{"formula": "Li3CrO4", "sg": "Pmn21", "xc": "r²SCAN", "atomic volume [Å³ per atom]": 10.4}
{"formula": "Sc6GaAl", "sg": "P-6m2", "xc": "GGA-PBE", "formation energy from the elements [eV per atom]": -0.30}
{"formula": "Ru₄Pt₄Sb", "sg": "Pmma", "xc": "r²SCAN", "density [g/cm³]": 15.18, "ΔE vs. competing phases [meV atom⁻¹]": 61, "cohesive energy [eV per atom]": 5.67, "D(E_F) [per eV per atom]": 0.74}
{"formula": "CoIr₃", "sg": "Pm-3m", "xc": "r²SCAN", "density [g/cm³]": 19.49, "cohesive energy [eV per atom]": 6.48, "D(E_F) [per eV per atom]": 0.904}
{"formula": "TlAlCrF₇", "sg": "P-1", "xc": "r²SCAN+rVV10", "computed bandgap [eV]": 3.21}
{"formula": "RbAu3Se2", "sg": "P-3m1", "xc": "r²SCAN", "atomic volume [Å³ per atom]": 29.7, "experiment": "volume = 28.17 Å³/atom (diffraction)"}
{"formula": "Li4TiS4", "sg": "C2", "xc": "HSE", "computed bandgap [eV]": 3.32}
{"formula": "Na2OsO4", "sg": "P-62m", "xc": "r²SCAN", "magnetization M [μ_B/atom]": 0.00}
{"formula": "12R-BaFeO₃", "xc": "r²SCAN+U", "largest atom-resolved magnetic moment [Bohr magnetons]": 3.67, "magnetisation μ_0M [T]": 0.45, "magnitude of the spin polarisation of the Fermi-level density of states [%]": 100, "FM stabilisation energy against the most favourable competing order [meV per magnetic atom]": -18, "experiment": "BaFeO3 (cubic perovskite, Pm-3m): saturation moment per atom = 0.7 μB (powder, in a saturating field, magnetisation)"}
{"formula": "HgBr (mercury monobromide)", "sg": "I4/mmm", "xc": "HSE", "computed minimum vertical gap between the valence and conduction bands [eV]": 3.41}
{"formula": "beta-iron monoselenide", "sg": "P4/nmm", "case": "non-spin-polarized", "xc": "r²SCAN", "density [g/cm³]": 5.87, "cohesive energy [eV per atom]": 3.63, "D(E_F) [per eV per atom]": 0.64, "experiment": "FeSe (P4/nmm): density = 6.7 g/cm³ (300 K), cohesive energy = 707 kJ/mol (heats of formation)"}
{"formula": "ordered CsHg₀.₅Zn₀.₅Cl₃", "sg": "Fm-3m", "xc": "r²SCAN+rVV10", "atomic volume [Å³ per atom]": 26.9}
{"formula": "GdRh₃C", "sg": "Pm-3m", "xc": "r²SCAN", "incompressibility [GPa]": 210}
{"formula": "BiF₅ (bismuth(V) fluoride)", "sg": "C222₁", "xc": "r²SCAN+D4", "magnetization M [μ_B/atom]": 0.00}
{"formula": "Hf3ZrBN3", "sg": "Pm-3m", "xc": "r²SCAN", "density [g/cm³]": 11.53, "cohesive energy [eV per atom]": 7.35, "D(E_F) [per eV per atom]": 0.26}
{"formula": "Li₄CrBr₆F", "sg": "F-43m", "xc": "r²SCAN+U", "incompressibility [GPa]": 25}
{"formula": "Cs₂AgFeBr₆", "sg": "R-3m", "xc": "r²SCAN+rVV10", "formation energy from the elements [eV per atom]": -1.24}
{"formula": "ordered TlHg₀.₅Zn₀.₅F₃", "sg": "R-3", "case": "gap: HSE06, wavelength: 589, thickness: 500", "xc": "r²SCAN with independent particles and HSE06's gap, at long wavelengths", "independent-particle refractive index in the long-wavelength limit": 1.82, "long-wavelength birefringence in the independent-particle approximation": 0.003}
{"formula": "Cs₄Ag₂Te₃", "sg": "Cmcm", "xc": "r²SCAN", "formation energy from the elements [eV per atom]": -0.83}
{"formula": "KRhPtSb₂", "sg": "P4/nmm", "xc": "r²SCAN", "computed bandgap [eV]": 0.00}
{"formula": "Na₂CdCl₄", "sg": "P-4", "xc": "r²SCAN+rVV10", "formation energy from the elements [eV per atom]": -1.78}
{"formula": "KPrI6", "sg": "P2/m", "xc": "r²SCAN+rVV10", "formation energy from the elements [eV per atom]": -1.21}
{"formula": "tetragonal Na3PS4", "sg": "P-421c", "xc": "HSE", "formation energy from the elements [eV per atom]": -0.98}
{"formula": "BiOF (bismuthyl fluoride)", "sg": "Cc", "xc": "HSE", "atomic volume [Å³ per atom]": 21.9, "experiment": "BiOF (P4/nmm): volume = 14.66 Å³/atom (diffraction)"}